{"formula": "hexagonal Pt3Rh", "sg": "P-6m2", "case": "with the lattice vectors of Pt3Au", "xc": "HSE", "average DOS within approximately ±0.2 eV of the Fermi level [states/eV per atom]": 0.607, "DOS spin polarization near EF [%]": -51.16, "maximum local spin moment [μ_B]": 1.650}
{"formula": "trigonal HfMn2S6", "sg": "P-3m1", "xc": "r²SCAN", "magnetization M [μB per atom]": 0.67}
{"formula": "C54 TiGe2", "sg": "Fddd", "case": "-1% biaxial strain in the (100) plane", "xc": "PET-OMat-S (machine-learned potential)", "remark": "without LO-TO splitting", "maximum zone-center phonon frequency (no LO-TO splitting) [cm⁻¹]": 307}
{"formula": "trigonal InSbSSe2", "sg": "P3m1", "case": "strained +1.5% in shear between [11-20] and [1-100]", "xc": "r²SCAN+D3(BJ)", "lowest zone-centre optic mode frequency (negative when imaginary) [cm⁻¹]": 38.91}
{"formula": "rhombohedral ordered Mg0.5Hg0.5Se", "sg": "R-3m", "xc": "RPA@r²SCAN", "enthalpy of formation [eV/atom]": -0.78}
{"formula": "MgNb2O6", "sg": "Amm2", "xc": "HISS", "mean atomic volume [Å3/atom]": 16.9, "expt.": "MgNb2O6 (Pbcn): volume = 11.31 Å³/atom (diffraction)"}
{"formula": "tetragonal CaMgS2", "sg": "P4/mmm", "xc": "r²SCAN+D4", "computed direct band gap [eV]": 3.034}
{"formula": "IrAg2Cu3", "sg": "P2/m", "xc": "HSE", "mean atomic volume [Å3/atom]": 14.1}